{"compound": "M'-YTaO₄", "system": "Au_Ta, 1 in 4", "method": "r2SCAN+rVV10", "remark": "doubtful", "theoretical largest gap near E_F [eV]": 1.952, "expt.": "YTaO4 (P2/c): optical gap = 5.1 eV (at an unstated temperature, from absorption and luminescence, on a powder)"}
{"compound": "SnGe2Si3N8", "space_group": "R3m", "system": "Sb substituting for Ge (4-fold site), 1 in 4", "method": "HSE06", "theoretical largest gap near E_F [eV]": 2.011, "theoretical electronic gap between occupied and empty levels [eV]": 0.000}
{"compound": "Sc₃In₂AlN₆", "space_group": "P-3m1", "method": "rSCAN", "theoretical largest gap near E_F [eV]": 1.893, "theoretical electronic gap between occupied and empty levels [eV]": 1.893}
{"compound": "RbTl₃I₄", "space_group": "Cmmm", "system": "V_I⁰ (next to 1 Rb and 5 Tl), 32-atom cell", "method": "HSE06", "theoretical largest gap near E_F [eV]": 2.605, "theoretical electronic gap between occupied and empty levels [eV]": 0.000}
{"compound": "Sc₂Ni₂O₇", "space_group": "Fd-3m", "method": "HSE06", "theoretical largest gap near E_F [eV]": 2.070, "theoretical electronic gap between occupied and empty levels [eV]": 2.070}
{"compound": "Y₂C₃N₆", "space_group": "R-3c", "method": "PBEsol", "theoretical largest gap near E_F [eV]": 3.890, "theoretical electronic gap between occupied and empty levels [eV]": 3.890}
{"compound": "ordered Zr₀.₇₅Ti₀.₂₅O₂", "space_group": "Fmm2", "system": "Y_Zr (4-fold site), 1 in 6", "method": "DD-PBE0", "remark": "doubtful: the moment doesn't fit the electron count, so bands are partly filled on this k-mesh", "theoretical largest gap near E_F [eV]": 4.190, "theoretical electronic gap between occupied and empty levels [eV]": 0.000, "net magnetic moment of the simulation cell (spin only) [Bohr magnetons]": 0.750, "largest on-site spin moment [Bohr magnetons]": 0.124}
{"compound": "Y₂H₂ClI₃", "space_group": "P3m1", "method": "HSE03", "theoretical largest gap near E_F [eV]": 3.719, "theoretical electronic gap between occupied and empty levels [eV]": 3.719}
{"compound": "TaCoSi", "space_group": "F-43m", "system": "Mo substituting for Ta, 1 in 8", "method": "r2SCAN+rVV10", "remark": "doubtful: the moment doesn't fit the electron count, so bands are partly filled on this k-mesh", "theoretical largest gap near E_F [eV]": 1.079, "theoretical electronic gap between occupied and empty levels [eV]": 0.000}
{"compound": "cubic AlSb", "system": "Ta_Al, 1 in 27", "method": "TASK", "theoretical largest gap near E_F [eV]": 1.114, "theoretical electronic gap between occupied and empty levels [eV]": 1.114, "expt.": "undoped AlSb (F-43m): band gap = 1.62 eV (300 K)"}
{"compound": "Na₂AuBi", "space_group": "Cmcm", "system": "Sb_Bi, 1 in 8", "method": "vdW-DF2", "theoretical largest gap near E_F [eV]": 0.394, "theoretical electronic gap between occupied and empty levels [eV]": 0.394}
{"compound": "ilmenite-type LiNbO₃", "space_group": "R-3", "method": "WC", "theoretical largest gap near E_F [eV]": 3.979, "theoretical electronic gap between occupied and empty levels [eV]": 3.979, "expt.": "LiNbO3 (R3c): optical gap = 3.72 eV (single crystal, nominally pure, congruent composition (Li-deficient), optical transmission edge)"}